First-principles data

| Compound | Symmetry | Case | Functional | Remark | Result | measured |
|---|---|---|---|---|---|---|
| low cristobalite (SiO<sub>2</sub>) | - | point defect Au<sub>Si</sub>, 6.25% Au doping | RS-DDH | - | calculated max. energy gap near E<sub>F</sub> 3.591 eV; calculated ε(lowest unoccupied) − ε(highest occupied) 3.363 eV; total spin magnetic moment of the cell 1 μ_B; max. atomic spin moment m<sub>s</sub> 0.349 μ_B | undoped SiO2 (quartz, P3121): band gap = 9.0 eV (approximate) |
| In<sub>3</sub>Ga<sub>5</sub>P<sub>2</sub>As<sub>6</sub> | #8 | point defect Bi<sub>As</sub> (site 2 of 6), substitution level 1/18 | r2SCANh | - | calculated max. energy gap near E<sub>F</sub> 0.704 eV; calculated ε(lowest unoccupied) − ε(highest occupied) 0.704 eV | - |
| Sn2Ge3STe4 | Cm | - | HISS | - | calculated max. energy gap near E<sub>F</sub> 0.903 eV; calculated ε(lowest unoccupied) − ε(highest occupied) 0.903 eV | - |
| PtSSe | - | point defect I<sub>Se</sub> in a sheet, substitution level 1/12 | HSE06 | doubtful: a missing or small moment may come from starting with too little spin, or none | calculated max. energy gap near E<sub>F</sub> 1.973 eV; calculated ε(lowest unoccupied) − ε(highest occupied) 0.000 eV | - |
| scheelite-type YVO<sub>4</sub> | - | point defect Hf<sub>V</sub>, substitution level 1/4 | r2SCAN | - | calculated max. energy gap near E<sub>F</sub> 2.877 eV; calculated ε(lowest unoccupied) − ε(highest occupied) 0.000 eV | undoped YVO4 (I41/amd): band gap = 3.8 eV |
| In5GaN6 | P2 | Al substituting for In (site 2 of 3), 1 in 10 | HSE06 | - | calculated max. energy gap near E<sub>F</sub> 1.053 eV; calculated ε(lowest unoccupied) − ε(highest occupied) 1.053 eV | - |
| Rb<sub>2</sub>Cu<sub>2</sub>TiS<sub>4</sub> | #132 | point defect Hf<sub>Ti</sub>, substitution level 1/4 | GW (G₀W₀@r2SCAN) | - | calculated max. energy gap near E<sub>F</sub> 2.971 eV; calculated ε(lowest unoccupied) − ε(highest occupied) 2.971 eV | undoped Rb2Cu2TiS4 (P42/mcm): optical gap = 2.19 eV (at an unstated temperature, from optical measurements) |
| Ag3VS3Se | R3m | Pb substituting for Ag, 1 in 12 | r2SCAN+rVV10 | doubtful | calculated max. energy gap near E<sub>F</sub> 0.436 eV | - |